First-principles data

α-CdSO4, at 4 GPa by PET-OMAD-S (machine-learned potential) → mean atomic volume 12 Å³/atom; vs expt.: CdSO4 (Pmn21) at ambient pressure: volume = 12.12 Å³/atom (diffraction)